When hexagonal Bi3(TeO6)(BO3) (P6_3, #173) (geometry: r2SCAN) is calculated with r2SCAN0, the calculated least direct gap is 5.15 eV. In experiments on LaH2 (Fm-3m), the volume is 15.00 Å³/atom (diffraction). We ran LAK on fluorite-type LaH2 (Fm-3m, #225) and found that its volume is 16 Å³ per atom. In experiments on Cr3B4 (Immm), a = 2.952, b = 2.986, c = 13.02 Å (diffraction, on the paper's own axes). We ran r2SCAN0 on orthorhombic Cr3B4 (Immm, #71) and found that its lattice constant a is 2.945 Å, its lattice constant b is 3.165 Å and its lattice constant c is 13.049 Å. When LiF (Fm-3m) is measured, the refractive index is 1.3915 (cubic, at 589 nm, 298 K). When rock salt LiF is calculated with HSE06 (remark: of the electrons alone, at long wavelengths), the refractive index is 1.40 and the birefringence is 0.000. When CsAg5Te3 (P42/mnm) is measured, the volume is 27.51 Å³/atom (diffraction). We ran HSE06+D3 on tetragonal CsAg5Te3 (P4_2/mnm, #136) and found that its volume is 26 Å³ per atom. In the lab, Mg3Cd (P63/mmc) shows a formation enthalpy of -22.6 kJ/mol for Mg3Cd, or -0.0586 eV/atom (298 K). When Mg3Cd (P63/mmc) is calculated with vdW-DF2, the formation energy is 0.0 eV per atom. In experiments on BAs (F-43m), the shear modulus is 128 GPa (cubic), the Young's modulus is 388 GPa (cubic, single crystal), the Poisson's ratio is 0.22 (cubic), the C11 is 285 GPa (cubic, single crystal, 298 K) and the C12 is 79.5 GPa (zinc blende, single crystal, from C11 and literature bulk modulus). We ran HSEsol on cubic BAs (F-43m) and found that its isotropic shear modulus is 141 GPa, its isotropic Young's modulus is 324 GPa, its isotropic Poisson's ratio is 0.143, its elastic constant C11 is 302 GPa, its elastic constant C12 is 75.5 GPa and its elastic constant C13 is 75.5 GPa. Experiment gives SrZrO3 (Pnma) a formation enthalpy of -422.6 kcal/mol (298 K). When SrZrO3 (Pnma) is calculated with optB88-vdW, the formation energy is -3.6 eV per atom. When NaBH4 (Fm-3m) is measured, the formation enthalpy is -188.6 kJ/mol (298 K). We ran RPBE on tetragonal NaBH4 (P4_2/nmc, #137) and found that its formation energy is -0.3 eV per atom. Experiment gives TaC (Fm-3m) a formation enthalpy of -146.4 kJ/mol (single crystal, 298 K). When rock salt TaC (Fm-3m, #225) is calculated with HSE06, corrected for spin-orbit coupling, the formation energy is -0.7 eV per atom. Experimentally, CdS (P63mc) has a shear modulus of 15 GPa (hexagonal, polycrystal, 293 K), a Young's modulus of 45 GPa, a Poisson's ratio of 0.364 (isotropic average of measured elastic constants), a C11 of 90.7 GPa, a C12 of 58.1 GPa (wurtzite, 300 K) and a C13 of 46.3 GPa (wurtzite). When wurtzite CdS (P6_3mc, #186) is calculated with vdW-DF-cx, the isotropic shear modulus is 15.4 GPa, the isotropic Young's modulus is 42.4 GPa, the isotropic Poisson's ratio is 0.381, the elastic constant C11 is 81.2 GPa, the elastic constant C12 is 52.1 GPa and the elastic constant C13 is 44.8 GPa. We ran LDA on orthorhombic Na2ZnSn2S6 (Fdd2, #43) and found that its formation energy is -0.7 eV per atom. When CoCO3 (R-3c) is measured, the bulk modulus is 125 GPa. When calcite-type CoCO3 is calculated with revPBE+D3, Reuss's bound, as under hydrostatic pressure (remark: D3 may have made this false), the bulk modulus is 115 GPa. Measurements on Bi2CdS4 (C2/m) find a = 13.12, b = 3.986, c = 14.623 Å (single crystal, 296.2 K, single-crystal X-ray diffraction, on the paper's own axes). We ran BLYP on monoclinic Bi2CdS4 (C2/m, #12) and found that its lattice constant a is 13.731 Å, its lattice constant b is 4.135 Å, its lattice constant c is 15.733 Å and its cell angle β is 116.06 degrees. We ran vdW-DF-cx on Cu2ZnSnS4 (I-4) and found that its calculated least direct gap is 0.13 eV. We ran AM05 on Fe2VSn (Fm-3m) and found that its formation energy is -0.1 eV per atom. In experiments on Al2O3 (R-3c), the C33 is 498.1 GPa (sapphire, single crystal, 298 K, resonance), the C44 is 146 GPa (sapphire (corundum), 298 K) and the C66 is 167.2 GPa (trigonal (rhombohedral), single crystal). When corundum (Al2O3) is calculated with r2SCAN+rVV10, the elastic constant C33 is 508 GPa, the elastic constant C44 is 153 GPa and the elastic constant C66 is 170 GPa. Experiment gives PbTe (Fm-3m) a longitudinal speed of sound of 2900 m/s (NaCl type), a transverse speed of sound of 1610 m/s (300 K, ultrasonic pulse-echo) and a Debye temperature of 176.7 K (rock salt, 0 K, from elastic constants, ultrasonic wave velocity). We ran optB86b-vdW on rock-salt PbTe (Fm-3m) and found that its longitudinal speed of sound is 3.08 km/s, its transverse speed of sound is 1.79 km/s and its Debye temperature is 171 K. When monoclinic K2CuIn3Se6 (C2/c, #15) (using the r2SCAN-rVV10 relaxed structure) is calculated with PBE0, the calculated band gap is 2.5 eV. We ran r2SCAN0 on Cs2SnI6 double perovskite and found that its calculated band gap is 1.9 eV. When sulvanite Cu3VS4 is calculated with r²SCAN, the calculated least direct gap is 1.52 eV. When Ti2AlN (P63/mmc) is calculated with PBE+D3, the elastic constant C33 is 312 GPa, the elastic constant C44 is 141 GPa and the elastic constant C66 is 130 GPa. Experiment gives RbCl (Fm-3m) a = 6.553 Å (rock-salt). When rock salt RbCl (Fm-3m, #225) is calculated with r2SCAN+D4, the lattice constant a is 6.590 Å. In the lab, Mn3O4 (I41/amd) shows an ordered moment of 3.17 μB (hausmannite, for Mn, 29 K, octahedral B' site). We ran LAK on tetragonal spinel Mn3O4 and found that its spin moment of Mn is 4.00 μB. In experiments on GdAgGe (P-62m), the volume is 20.92 Å³/atom (diffraction). We ran PBE0 on hexagonal GdAgGe (P-62m, #189) and found that its volume is 21 Å³ per atom. In experiments on BaHo2CuO5 (Pnma), a = 12.182, b = 5.663, c = 7.134 Å (diffraction, on the paper's own axes). We ran revPBE+D3 on orthorhombic BaHo2CuO5 (Pnma, #62) and found that its lattice constant a is 12.119 Å, its lattice constant b is 5.646 Å and its lattice constant c is 7.120 Å. When Dy (P63/mmc) is measured, a = 3.593 Å (hcp). When alpha-Dy is calculated with RPBE, the lattice constant a is 3.676 Å and the lattice constant c is 5.707 Å. As measured, Bi12SiO20 (I23) has a band gap of 3.25 eV (sillenite, single crystal). We ran r2SCANh on cubic Bi12SiO20 (I23, #197) and found that its calculated band gap is 3.6 eV. Measurements on LaC2 (I4/mmm) find a = 3.932, c = 6.574 Å (tetragonal CaC2-type, powder XRD). When tetragonal LaC2 is calculated with GGA-PBE, the lattice constant a is 3.951 Å and the lattice constant c is 6.576 Å. In experiments on MgAl2O4 (Fd-3m), the shear modulus is 110 GPa (spinel, 298 K), the Young's modulus is 237.9 GPa (spinel, ceramic, sintered, about 5% porosity), the Poisson's ratio is 0.26 (spinel, polycrystal), the C11 is 279 GPa (spinel, single crystal, 298 K) and the C12 is 152.6 GPa (cubic spinel, single crystal, 300 K, Brillouin light scattering). We ran vdW-DF-cx on MgAl2O4 spinel and found that its isotropic shear modulus is 97.6 GPa, its isotropic Young's modulus is 250 GPa, its isotropic Poisson's ratio is 0.278, its elastic constant C11 is 262 GPa, its elastic constant C12 is 150 GPa and its elastic constant C13 is 150 GPa. We ran vdW-DF2 on tetragonal BaMn2As2 (I4/mmm, #139) (remark: in its own antiferromagnetic order) and found that its magnetic moment is 0.0 μB per atom. Experiment gives TiTe2 (P-3m1) a formation enthalpy of -50.9 kcal/mol. When CdI2-type TiTe2 is calculated with r2SCAN-L, the formation energy is -0.8 eV per atom.